Task: estimate the LDA result for a sheet of MoSeTe (remark: without LO-TO splitting).
Answer: highest Γ-point phonon frequency 325 1/cm

Q: What does LDA give for NaBiO3 [C2/m]?
A: The ΔE (vs. R-3c phase) is -18.90 meV per atom.

Task: estimate the GGA-PBEsol result for BaSrIrO4 [I4mm] (+1.6% biaxial strain in the (001) plane).
Answer: near-Fermi-level density of states (DOS, window half-width ≈ 0.2 eV) 0.568 states/eV per atom, E(ε) − E(0) 6.902 meV per atom and average in-plane stress (σ_xx + σ_yy)/2 (tensile > 0) 4.872 GPa

Q: What does GGA-PBE give for H2SiMoO6 [R-3]?
A: The theoretical density is 4.785 g/cm^3, the average nearest-neighbor distance ⟨d_NN⟩ is 1.546 Å, the a-axis length is 4.475 Å, the c lattice constant is 13.33 Å and the ⟨d_NN⟩ (Si site, 6-fold coordination) is 1.814 Å.

Task: estimate the GGA-PBEsol result for LiAsF6 [R-3] (-2% uniaxial strain along [11-20]).
Answer: c lattice constant 13.27 Å, theoretical density 3.375 g/cm^3, average nearest-neighbor distance ⟨d_NN⟩ 1.803 Å, minimum first-shell distance around As 1.770 Å, longest center-to-vertex distance in the As coordination polyhedron 1.771 Å and mean ε_trans 0.167 %
As measured, unstrained LiAsF6 (R-3) has a = 5.016, c = 13.028 Å (powder XRD).

Q: What does r²SCAN give for Fe [Fm-3m]?
A: The near-Fermi-level density of states (DOS, window half-width ≈ 0.2 eV) is 0.816 states/eV per atom, the mean Fermi speed is 4.368 10⁵ m/s and the near-E_F spin polarization is -68.04 %.

Task: estimate the PBE+D3(BJ) result for 1T-PtSe2 [P-3m1].
Answer: average volume per atom 19.8 Å^3/atom
Experimentally, PtSe2 (P-3m1) has a volume of 20.18 Å³/atom (diffraction).

Q: What does PET-OMat-S (machine-learned potential) give for Zr2Co2AsSb [R3m]?
A: The ΔE_f is -0.80 eV atom⁻¹.

Task: estimate the MACE-MPA-0 (machine-learned potential) result for Ge6SSe2Te3 [C2] (-0.5% biaxial strain in the (001) plane).
Answer: E(ε) − E(0) 0.170 meV per atom and average in-plane stress (σ_xx + σ_yy)/2 (tensile > 0) -0.214 GPa

Task: estimate the GGA-PBE result for HFeO2 [Cmcm] (started as C2/m).
Answer: net magnetic moment μ 1.08 Bohr magnetons per atom

Q: What does PET-OMAD-S (machine-learned potential) give for Na4Au2CS [Amm2]?
A: The average volume per atom is 19.3 Å^3/atom.

Q: What does GGA-PBE give for InAl2P3 [Cmc21] (-2.25% biaxial strain in the (001) plane, other dimensions held)?
A: The harmonic mean of the directional hole effective masses is 0.378 m_0, the E(ε) − E(0) is 13.73 meV per atom and the average in-plane stress (σ_xx + σ_yy)/2 (tensile > 0) is -4.541 GPa.